When GaAlNP (R3m) is calculated with PBE+D4, the calculated band gap is 0.00 eV.
When the (311) surface of Nb (Im-3m) (4.5 Å film) is calculated with PW91, the work function is 3.72 eV. In experiments on the (311) surface of Nb (Im-3m), the work function is 4.29 eV ((311) face).
We ran HSE06@PBE on the (100) orthorhombic ordered Ga$_{0.2}$Al$_{0.8}$As surface (Imm2) (8.1 Å film) and found that its electron affinity is 3.85 eV.
When BaRu2P2 (I4/mmm) is calculated with PBEsol, the lattice constant a is 4.015 Å, the lattice constant c is 11.97 Å, the density is 6.911 g/cm³, the mean distance to the nearest neighbour is 2.523 Å and the shortest distance between two atoms is 2.305 Å.
We ran PBE+D3(BJ) on Zn6S4SeTe (P3m1) and found that its calculated gap between filled and empty levels is 0.262 eV.
We ran LAK on inverse Heusler Mn2CoSi (F-43m) (remark: doubtful: the average over energy may be far from the value at the Fermi level itself, and can even change the other way) and found that its spin polarisation near the Fermi level is -46.40 %.
When tetragonal CoCuAl (I4mm) is calculated with PBEsol, the lattice constant a is 2.833 Å, the lattice constant c is 8.608 Å, the density is 7.183 g/cm³, the mean distance to the nearest neighbour is 2.429 Å and the shortest distance between two atoms is 2.405 Å.
When the (110) cubic Ru$_{2}$FeSn surface (Fm$\bar{3}$m) (8.7 Å film) is calculated with PBEsol, the work function is 4.66 eV.
We ran optB86b-vdW on monoclinic CoGe (C2/m) (remark: doubtful: it includes the strain energy of another functional's geometry) and found that its energy of formation is -0.24 eV/atom.
We ran LDA on NbMo2ReS8 (Pmm2) and found that its density of states within about 0.4 eV of the Fermi level is 0.389 states/eV per atom.
When a neutral Se monovacancy (V$_\text{Se}$) in 2H-WSSe (24-atom cell) is calculated with PBE+D3(BJ), the mean outward shift of the defect site's first shell of neighbours is -0.063 Å and the largest shift of a host atom is 0.078 Å.
We ran PBE+D3(BJ) on beta-gallium selenide (P6$_{3}$/mmc) and found that its lattice constant a is 3.771 Å, its lattice constant c is 15.94 Å, its density is 5.032 g/cm³, its mean distance to the nearest neighbour is 2.460 Å and its mean spacing of the layers is 7.969 Å. Measurements on it find a = 3.755 Å (β (GaS type), β assignment uncertain) and a density of 5.03 g/cm³ (hexagonal).